First-principles data

r2SCAN meta-GGA predicts that Cs₂Ni₃S₄ (Fmmm) (300 K) has a lattice thermal conductivity of 2.9 W/(m K), an isotopically pure lattice thermal conductivity of 3.0 W/(m K), a lattice thermal conductivity in 100 nm grains of 2.4 W/(m K), a lattice thermal diffusivity of 1.9 mm²/s, an isochoric heat capacity of 1.53 MJ/(m³ K) and a heat capacity weighted anharmonic linewidth percent of frequency of 1.3.

r2SCAN meta-GGA predicts that B₄Ta₃ (Immm) (600 K) (remark: metallic, and in good metals electrons carry most of the heat; by r2SCAN, their part is 76 W/(m K) at 300 K; the lattice part leaves out scattering by electrons, so may be too high) has a lattice thermal conductivity of 20 W/(m K), an isotopically pure lattice thermal conductivity of 20 W/(m K), a lattice thermal conductivity in 100 nm grains of 13 W/(m K), a lattice thermal diffusivity of 5.5 mm²/s, an isochoric heat capacity of 3.63 MJ/(m³ K) and a heat capacity weighted anharmonic linewidth percent of frequency of 1.3.

r2SCAN+rVV10 gives SeTeW (P6̄m2) (600 K) a lattice thermal conductivity (a) of 16 W/(m K), a lattice thermal conductivity (b) of 16 W/(m K) and a lattice thermal conductivity (c) of 0.64 W/(m K).

r2SCAN meta-GGA predicts that La2SiO5 (P21/c) (at 600 K) has a lattice thermal conductivity (a) of 1.5 W/(m K), a lattice thermal conductivity (b) of 1.4 W/(m K) and a lattice thermal conductivity (c) of 1.1 W/(m K).

r2SCAN meta-GGA predicts that Ba₃O₉Sn₂Zr (P3̄m1) (300 K) has a lattice thermal conductivity (a) of 7.4 W/(m K), a lattice thermal conductivity (b) of 7.4 W/(m K) and a lattice thermal conductivity (c) of 7.3 W/(m K).

r2SCAN+U predicts that CrO₇P₂Zn (P1̄) (300 K) has a lattice thermal conductivity (a) of 2.8 W/(m K), a lattice thermal conductivity (b) of 3.5 W/(m K) and a lattice thermal conductivity (c) of 2.2 W/(m K).

r2SCAN meta-GGA gives ilmenite-type sodium bismuthate(V) (300 K) a lattice thermal conductivity of 5.2 W/(m K), an isotopically pure lattice thermal conductivity of 5.2 W/(m K), a lattice thermal conductivity in 100 nm grains of 3.4 W/(m K), a lattice thermal diffusivity of 2.2 mm²/s, an isochoric heat capacity of 2.35 MJ/(m³ K) and a heat capacity weighted anharmonic linewidth percent of frequency of 2.1.

r2SCAN meta-GGA predicts that Ga₄O₇Sn (Pmn2₁) (300 K) has a lattice thermal conductivity of 3.7 W/(m K), an isotopically pure lattice thermal conductivity of 3.7 W/(m K), a lattice thermal conductivity in 100 nm grains of 2.5 W/(m K), a lattice thermal diffusivity of 1.7 mm²/s, an isochoric heat capacity of 2.15 MJ/(m³ K) and a heat capacity weighted anharmonic linewidth percent of frequency of 1.7.

r2SCAN meta-GGA predicts that Zn3MoN4 (Pmn21) (at 600 K) has a lattice thermal conductivity (a) of 14 W/(m K), a lattice thermal conductivity (b) of 13 W/(m K) and a lattice thermal conductivity (c) of 16 W/(m K).

r2SCAN meta-GGA gives ZnAl2Se4 (Fd-3m) (at 600 K) a lattice thermal conductivity of 4.0 W/(m K), an isotopically pure lattice thermal conductivity of 4.0 W/(m K), a lattice thermal conductivity in 100 nm grains of 2.7 W/(m K), a lattice thermal diffusivity of 2.1 mm²/s, an isochoric heat capacity of 1.91 MJ/(m³ K) and a heat capacity weighted anharmonic linewidth percent of frequency of 4.3.

r2SCAN+rVV10 gives rubidium cadmium bromide (Pnma) (300 K) a lattice thermal conductivity (a) of 0.56 W/(m K), a lattice thermal conductivity (b) of 0.97 W/(m K) and a lattice thermal conductivity (c) of 0.48 W/(m K).

r2SCAN meta-GGA predicts that orthorhombic zinc monoantimonide (300 K) has a lattice thermal conductivity of 2.6 W/(m K), an isotopically pure lattice thermal conductivity of 2.6 W/(m K), a lattice thermal conductivity in 100 nm grains of 1.3 W/(m K), a lattice thermal diffusivity of 1.6 mm²/s, an isochoric heat capacity of 1.64 MJ/(m³ K) and a heat capacity weighted anharmonic linewidth percent of frequency of 4.6. In the lab, it shows a thermal conductivity of 1.79 W/(m K) (polycrystal, 295 K, less the electrons' part, laser flash with Dulong-Petit heat capacity).

r2SCAN meta-GGA gives Sr2SnN2 (Cmce) (at 300 K) (remark: metallic, and in good metals electrons carry most of the heat; the lattice part leaves out scattering by electrons, so may be too high) a lattice thermal conductivity (a) of 4.4 W/(m K), a lattice thermal conductivity (b) of 3.6 W/(m K) and a lattice thermal conductivity (c) of 2.9 W/(m K).

r2SCAN+U+rVV10 gives CrMn₅O₁₂ (C2/m) (300 K) a lattice thermal conductivity (a) of 84 W/(m K), a lattice thermal conductivity (b) of 76 W/(m K) and a lattice thermal conductivity (c) of 6.1 W/(m K).

r2SCAN meta-GGA gives AgLa₃S₇Si (P6₃) (600 K) a lattice thermal conductivity (a) of 0.88 W/(m K), a lattice thermal conductivity (b) of 0.88 W/(m K) and a lattice thermal conductivity (c) of 1.8 W/(m K).

r2SCAN+rVV10 gives N₂Sr₆Te₃ (R3̄c) (300 K) a lattice thermal conductivity (a) of 1.4 W/(m K), a lattice thermal conductivity (b) of 1.4 W/(m K) and a lattice thermal conductivity (c) of 2.0 W/(m K).

r2SCAN+U predicts that Ni₅O₁₅Sr₆ (R32) (300 K) has a lattice thermal conductivity of 2.2 W/(m K), an isotopically pure lattice thermal conductivity of 2.2 W/(m K), a lattice thermal conductivity in 100 nm grains of 1.9 W/(m K), a lattice thermal diffusivity of 0.85 mm²/s, an isochoric heat capacity of 2.62 MJ/(m³ K) and a heat capacity weighted anharmonic linewidth percent of frequency of 3.6.

r2SCAN meta-GGA gives GaAl2N3 (Cc) (at 300 K) a lattice thermal conductivity (a) of 100 W/(m K), a lattice thermal conductivity (b) of 84 W/(m K) and a lattice thermal conductivity (c) of 100 W/(m K).

r2SCAN meta-GGA gives AlCdCuS₃ (Cm) (300 K) a lattice thermal conductivity of 5.7 W/(m K), an isotopically pure lattice thermal conductivity of 5.7 W/(m K), a lattice thermal conductivity in 100 nm grains of 2.6 W/(m K), a lattice thermal diffusivity of 3.2 mm²/s, an isochoric heat capacity of 1.80 MJ/(m³ K) and a heat capacity weighted anharmonic linewidth percent of frequency of 3.1.

r2SCAN meta-GGA gives CuLa₃O₆ (P2/m) (300 K) a lattice thermal conductivity of 6.0 W/(m K), an isotopically pure lattice thermal conductivity of 6.0 W/(m K), a lattice thermal conductivity in 100 nm grains of 4.0 W/(m K), a lattice thermal diffusivity of 2.6 mm²/s, an isochoric heat capacity of 2.31 MJ/(m³ K) and a heat capacity weighted anharmonic linewidth percent of frequency of 2.2.

r2SCAN+rVV10 gives ordered Ba₀.₅Sr₀.₅As₂ (Pm) (300 K) (remark: metallic, and in good metals electrons carry most of the heat; the lattice part leaves out scattering by electrons, so may be too high) a lattice thermal conductivity of 2.5 W/(m K), an isotopically pure lattice thermal conductivity of 2.5 W/(m K), a lattice thermal conductivity in 100 nm grains of 1.9 W/(m K), a lattice thermal diffusivity of 1.7 mm²/s, an isochoric heat capacity of 1.48 MJ/(m³ K) and a heat capacity weighted anharmonic linewidth percent of frequency of 1.9.

r2SCAN+U gives Sr2YFeO5 (Cmc21) (at 600 K) a lattice thermal conductivity of 2.1 W/(m K), an isotopically pure lattice thermal conductivity of 2.1 W/(m K), a lattice thermal conductivity in 100 nm grains of 1.8 W/(m K), a lattice thermal diffusivity of 0.75 mm²/s, an isochoric heat capacity of 2.74 MJ/(m³ K) and a heat capacity weighted anharmonic linewidth percent of frequency of 5.1.

r2SCAN meta-GGA predicts that BaCa₂MgO₈Si₂ (P3̄) (300 K) has a lattice thermal conductivity of 3.4 W/(m K), an isotopically pure lattice thermal conductivity of 3.4 W/(m K), a lattice thermal conductivity in 100 nm grains of 2.7 W/(m K), a lattice thermal diffusivity of 1.4 mm²/s, an isochoric heat capacity of 2.42 MJ/(m³ K) and a heat capacity weighted anharmonic linewidth percent of frequency of 2.2.

r2SCAN meta-GGA gives orthorhombic zinc tantalate (600 K) a lattice thermal conductivity (a) of 2.0 W/(m K), a lattice thermal conductivity (b) of 1.6 W/(m K) and a lattice thermal conductivity (c) of 2.4 W/(m K).

r2SCAN meta-GGA predicts that Al₂MgS₆Te (C2/c) (300 K) has a lattice thermal conductivity of 2.9 W/(m K), an isotopically pure lattice thermal conductivity of 2.9 W/(m K), a lattice thermal conductivity in 100 nm grains of 1.9 W/(m K), a lattice thermal diffusivity of 1.7 mm²/s, an isochoric heat capacity of 1.68 MJ/(m³ K) and a heat capacity weighted anharmonic linewidth percent of frequency of 1.9.

r2SCAN+rVV10 predicts that MoSe₆Te₂W₃ (P6̄m2) (300 K) has a lattice thermal conductivity (a) of 44 W/(m K), a lattice thermal conductivity (b) of 44 W/(m K) and a lattice thermal conductivity (c) of 0.83 W/(m K).

r2SCAN+rVV10 gives K2PtCl6-type rubidium hexachlorotitanate (300 K) a lattice thermal conductivity of 0.72 W/(m K), an isotopically pure lattice thermal conductivity of 0.73 W/(m K), a lattice thermal conductivity in 100 nm grains of 0.65 W/(m K), a lattice thermal diffusivity of 0.49 mm²/s, an isochoric heat capacity of 1.47 MJ/(m³ K) and a heat capacity weighted anharmonic linewidth percent of frequency of 7.0.

r2SCAN meta-GGA predicts that AlAuS₂ (P6₃/mmc) (600 K) has a lattice thermal conductivity of 7.9 W/(m K), an isotopically pure lattice thermal conductivity of 7.9 W/(m K), a lattice thermal conductivity in 100 nm grains of 5.4 W/(m K), a lattice thermal diffusivity of 3.8 mm²/s, an isochoric heat capacity of 2.06 MJ/(m³ K) and a heat capacity weighted anharmonic linewidth percent of frequency of 3.1.

r2SCAN meta-GGA predicts that Ge₃W₅ (I4/mcm) (600 K) (remark: metallic, and in good metals electrons carry most of the heat; the lattice part leaves out scattering by electrons, so may be too high) has a lattice thermal conductivity (a) of 2.1 W/(m K), a lattice thermal conductivity (b) of 2.1 W/(m K) and a lattice thermal conductivity (c) of 2.8 W/(m K).

r2SCAN meta-GGA gives AgTi₂ (I4/mmm) (600 K) (remark: metallic, and in good metals electrons carry most of the heat; by r2SCAN, their part is 33 W/(m K) at 300 K; the lattice part leaves out scattering by electrons, so may be too high) a lattice thermal conductivity (a) of 5.5 W/(m K), a lattice thermal conductivity (b) of 5.5 W/(m K) and a lattice thermal conductivity (c) of 2.6 W/(m K).

r2SCAN+U gives HoO₃V (Pnma) (600 K) a lattice thermal conductivity (a) of 3.6 W/(m K), a lattice thermal conductivity (b) of 3.2 W/(m K) and a lattice thermal conductivity (c) of 3.2 W/(m K).

r2SCAN+U gives MgMnO2 (R-3m) (at 300 K) a lattice thermal conductivity of 14 W/(m K), an isotopically pure lattice thermal conductivity of 14 W/(m K), a lattice thermal conductivity in 100 nm grains of 9.5 W/(m K), a lattice thermal diffusivity of 4.3 mm²/s, an isochoric heat capacity of 3.28 MJ/(m³ K) and a heat capacity weighted anharmonic linewidth percent of frequency of 2.1.